DFT results

Calculations on Ta6RhGa (Pm-3, #200) with r²SCAN yield a K_0 of 215 GPa.

Calculations on MgHg2Cd8RhS12 (P1, #1) with r2SCAN+rVV10 yield a K_0 of 64 GPa.

Calculations on Ca3CuGa2P3S (R3m, #160) with r²SCAN yield a K_0 of 71 GPa.

Calculations on Ba2Ru3O10 (C2/m, #12) with r²SCAN yield a K_0 of 116 GPa.

Experimentally, CaMoO4 (I41/a) has a bulk modulus of 80 GPa. With r²SCAN, we obtain for scheelite-type calcium molybdate a K_0 of 84 GPa.

Calculations on Sc2HfC3 (Immm, #71) with r²SCAN yield a K_0 of 185 GPa.

With r²SCAN, we obtain for AlB2P3 (Cc, #9) a K_0 of 131 GPa.

Calculations on MgTiN2 (Fdd2, #43) with r²SCAN yield a K_0 of 170 GPa.

Calculations on Mo6N7 (P63mc, #186) with r²SCAN yield a K_0 of 365 GPa.

With r²SCAN, we obtain for Hf5Tl2B8 (R-3m, #166) a K_0 of 167 GPa.

Calculations on MgAuAl (F-43m) with r²SCAN yield a K_0 of 85 GPa.

With PBEsol, we obtain for Sc3Co4Sn (R-3m, #166) a K_0 of 143 GPa.

With r²SCAN, we obtain for Li7GaNb2O10 (P-1) a K_0 of 111 GPa.

Calculations on GdCuO3 (R-3c) with r2SCAN+U+rVV10 yield a K_0 of 192 GPa.

With r²SCAN, we obtain for ThPtSn (F-43m, #216) a K_0 of 117 GPa.

Calculations on AgSb2O6 (C2/c) with r²SCAN yield a K_0 of 103 GPa.

With r2SCAN+rVV10, we obtain for InNbMoO7 (P-3, #147) a K_0 of 68 GPa.

Calculations on GeNb2O7 (C2, #5) with r²SCAN yield a K_0 of 113 GPa.

Calculations on RbZn4SbTe3O16 (P2/m) with PBEsol yield a K_0 of 90 GPa.

With r²SCAN, we obtain for Ba2SrH6 (P-62m, #189) a K_0 of 35 GPa.

With r2SCAN+rVV10, we obtain for Rb4NaLi3O4 (Cm) a K_0 of 35 GPa.

With r2SCAN+rVV10, we obtain for GaAsO3 (R-3, #148) a K_0 of 52 GPa.

With r²SCAN, we obtain for AcBi12Sc11O36 (P1, #1) a K_0 of 94 GPa.

With r²SCAN, we obtain for YbNiSn (Pnma) a K_0 of 83 GPa.

Calculations on Ti3Re2AuHg (I4mm, #107) with r²SCAN yield a K_0 of 179 GPa.

Calculations on RhPt4 (I4/m) with r²SCAN yield a K_0 of 260 GPa.

Calculations on Ta8W (I4/mmm, #139) with r2SCAN+rVV10 yield a K_0 of 218 GPa.

When BeTe (zinc blende (B3), F-43m) is measured, the bulk modulus is 66.8 GPa (powder, 300 K). Calculations on BeTe (beryllium telluride) (P63mc, #186) with r²SCAN yield a K_0 of 59 GPa.

Calculations on BeCoAlO4 (Pnma) with r²SCAN yield a K_0 of 246 GPa.

Calculations on Ag2CdSiTe3Se (Cm, #8) with r2SCAN+rVV10 yield a K_0 of 47 GPa.

Calculations on BaCa4Si2N6 (C2/c, #15) with r²SCAN yield a K_0 of 98 GPa.

Calculations on BeGaAlO4 (Pnma, #62) with r²SCAN yield a K_0 of 229 GPa.